First-principles data

| crystal | space group | system | theory | computed band gap [eV] | lab value |
|---|---|---|---|---|---|
| GaN | - | +3% biaxial strain in the (0001) plane | GW (G0W0@PBE) | 2.0 | unstrained GaN (wurtzite, P63mc): band gap 3.39 eV (298 K) |
| ScTaO4 | P21/c | on the lattice of YTaO4 | HSE06 hybrid DFT | 4.0 | - |
| orthorhombic TiHf<sub>2</sub>NbSi<sub>4</sub> | Pmmm, orthorhombic | - | vdW-DF-cx | 0.0 | - |
| 1T-HfSe<sub>2</sub> | - | at 1 GPa | DFT-LDA | 0.0 | HfSe2 (P-3m1) at ambient pressure: band gap 1.13 eV |
| CuInAsCl | R3m | - | r2SCAN+D3(BJ) | 0.0 | - |
| trigonal Al<sub>3</sub>P<sub>2</sub>As | P3m1, trigonal | +0.5% uniaxial strain along [0001] | GW (G0W0@PBE) | 1.9 | - |
| VTiSi2 | Cmmm | on the lattice of HfTiSi2 | DFT (PBE) | 0.0 | - |
| MoReS2Te2 | P3m1 | -0.8% uniaxial strain along [0001] | vdW-DF2 | 0.0 | - |
| tetragonal Sr<sub>2</sub>MgMoO<sub>6</sub> | I4/m, tetragonal | - | HSE06@PBE | 4.1 | band gap 2.7 eV (powder, diffuse reflectance) |
| orthorhombic MnFe<sub>2</sub>Pd<sub>4</sub>Pt<sub>5</sub> | Pmm2, orthorhombic | - | vdW-DF-C09 | 0.0 | - |
| monoclinic In<sub>4</sub>Te<sub>2</sub>SeS | Cm, monoclinic | -2.25% biaxial strain in the (100) plane | HSE06@PBE | 0.8 | - |
| rhombohedral Ga<sub>2</sub>S<sub>3</sub> | R-3c, rhombohedral | on the lattice of In2S3 | HSE06 hybrid DFT | 0.0 | unstrained Ga2S3 (Cc): band gap 3.2 eV |
| trigonal Y<sub>2</sub>CdSe<sub>4</sub> | P3m1, trigonal | at 1 GPa | B3LYP | 1.4 | - |
| c-Na<sub>3</sub>SbS<sub>4</sub> | - | - | DFT (PBEsol) | 1.8 | - |
| tetragonal Ba<sub>2</sub>ZrSnO<sub>6</sub> | P4/mmm, tetragonal | - | DFT (PBE) | 2.4 | BaZr0.5Sn0.5O3 (alloy, Pm-3m): band gap 4.2 eV (UV-vis diffuse reflectance at room temperature) |
| monoclinic Sn<sub>3</sub>Ge<sub>2</sub>SiN<sub>8</sub> | Pm, monoclinic | - | RPBE | 1.0 | - |